We ran PBE0@PBE on hexagonal Pb3GaPO7 (space group No. 186) and found that its computed electronic band gap is 4.45 eV.
When ZrTa3Si4 (space group Pmm2) (at 4 GPa) is calculated with LDA, the computed electronic band gap is 0.00 eV.
When hexagonal Ga2TeSe (space group No. 187) (P-6m2 order with 35% unlike pairs) is calculated with PBE+D3(BJ) (remark: doubtful: the gap is so narrow that the bands may be crossed or inverted), the computed electronic band gap is 0.09 eV. Experimentally, GaTe0.5Se0.5 (alloy, monoclinic, C2/m) has a band gap of 1.8 eV (nanostructure, photoluminescence).
We ran AM05 on PtPdGe2 (space group Pmn21) (+2% uniaxial strain along [100], other dimensions held) and found that its computed electronic band gap is 0.00 eV.
We ran HSE06 on a freestanding sheet of ZrTiSnSe6 (+2.4% biaxial strain in its plane) and found that its computed electronic band gap is 1.08 eV.
When LiGaMo2O8 (space group P-1) (-2.4% biaxial strain in the (010) plane) is calculated with HSE06, the computed electronic band gap is 4.75 eV.
We ran optB88-vdW on trigonal CoCu (space group No. 156) (+1.5% biaxial strain in the (0001) plane) and found that its computed electronic band gap is 0.00 eV.
We ran PBE+D3(BJ) on trigonal GaAl2N3 (space group No. 156) (P3m1 order with 17% unlike pairs) and found that its computed electronic band gap is 3.08 eV. In the lab, GaAl2N3 (alloy, P63mc) shows a band gap of 4.87 eV (film, optical transmittance and reflectance).
When β-quartz SiO2 (+2% biaxial strain in the (11-20) plane, other dimensions held) is calculated with HSE06@PBE, the computed electronic band gap is 7.32 eV. In the lab, unstrained SiO2 (phase not stated) shows a band gap of 8.8 eV.
We ran WC on tetragonal TaNbAl6 (space group No. 123) (-1% biaxial strain in the (001) plane) and found that its computed electronic band gap is 0.00 eV.
We ran vdW-DF2 on CrNbS2Se2 (space group P2/m) (+1.2% uniaxial strain along [010]) and found that its computed electronic band gap is 0.00 eV.
We ran PBEsol on tetragonal Fe2Co3Ni3 (space group No. 115) (+2.25% biaxial strain in the (001) plane) and found that its computed electronic band gap is 0.00 eV.
We ran WC on a freestanding sheet of W2S3Te and found that its computed electronic band gap is 1.54 eV.
When rhombohedral MgCd3SSe3 (space group No. 160) (+3.6% shear strain between [1-100] and [11-20]) is calculated with optB88-vdW, the computed electronic band gap is 0.79 eV.
When tetragonal Ca2AlTaO6 (space group No. 87) (at 8 GPa) is calculated with r²SCAN, the computed electronic band gap is 4.71 eV.
When monoclinic Y3Sc2InN6 (space group No. 10) is calculated with r²SCAN, the computed electronic band gap is 0.98 eV.